Computed values

| Compound | Symmetry | Case | measured | Method | Computed E_g (direct) [eV] |
|---|---|---|---|---|---|
| cubic AuYNa2Cl6 | Fm-3m, No. 225 | - | - | optB88-vdW | 2.321 |
| monoclinic Zn2CdMgTe4 | Pm, No. 6 | - | - | HSE06@PBE | 1.919 |
| tetragonal SrLi4Se2I2 | P4/mmm, No. 123 | strained +3% in shear between [001] and [100] | - | GLLB-SC | 4.511 |
| tetragonal HfO2 (hafnium oxide) | I4_1/amd, No. 141 | constrained to the TiO2 lattice | unstrained HfO2 (monoclinic, P21/c): smallest direct gap = 5.61 eV (powder, 300 K, diffuse reflectance) | DFT (r2SCAN) | 5.267 |